Computed values

When vanadium(II) oxide (space group Immm) is calculated with PBE+U, the net magnetic moment μ is 0.00 μB per atom. When Ba2Cl3Te (space group P1) is calculated with HSE06, the computed electronic band gap is 2.32 eV. We ran PBE on Zn2Zr (space group P6/mmm) and found that its volume is 17.4 Å³ per atom. In experiments on Zn2Zr (Fd-3m), the volume is 16.86 Å³/atom (diffraction). We ran r2SCAN+rVV10 on Al2O6SbTl (space group P-3) and found that its density is 5.82 g/cm³, its E_hull (compound itself excluded from the hull) is 155 meV atom⁻¹ and its atomization energy per atom is 5.22 eV/atom. When AuCaP (space group P6_3/mmc) is calculated with PBE, the volume is 21.2 Å³ per atom. Measurements on it find a volume of 20.47 Å³/atom (diffraction). When yttrium tribromide (space group P6_3/mmc) is calculated with r2SCAN+D4, the volume is 39.1 Å³ per atom. We ran r2SCAN+rVV10 on TaVI6 (space group P-31m) (remark: the magnetic order is undecided) and found that its net magnetic moment μ is 0.00 μB per atom. We ran r2SCAN on IrPSb (space group P2_12_12) and found that its density is 10.22 g/cm³, its E_hull (compound itself excluded from the hull) is 62 meV atom⁻¹ and its atomization energy per atom is 4.93 eV/atom. We ran r2SCAN on CsCl-type MnNi and found that its modulus of rigidity is 69.6 GPa and its Young's modulus is 181 GPa. When CrGaSe3 (space group Fddd) is calculated with PBE, the density is 5.36 g/cm³, the E_hull (compound itself excluded from the hull) is 63 meV atom⁻¹ and the atomization energy per atom is 3.44 eV/atom. When BiCo2LaO6 (space group P4mm) is calculated with r2SCAN+U, the volume is 13.2 Å³ per atom. We ran GW (G0W0@HSE06) on Rb3ZnP2H (space group Cm) (start: HSE06) and found that its computed electronic band gap is 2.44 eV.